B1 O7 P1 Zn3 in P-6, #174 by DFT (r2SCAN) → V/N 11.1 Å^3/atom; vs measured: volume = 11.26 Å³/atom (294 K, diffraction)
Mo4 Sn1 in P4/nmm, #129 by DFT (r2SCAN) → V/N 17.6 Å^3/atom
Ba1 In3 La2 in P4/mmm, #123 by DFT (PBE) → V/N 33.5 Å^3/atom
LaRh in P63/mmc by DFT (r2SCAN) → V/N 24.9 Å^3/atom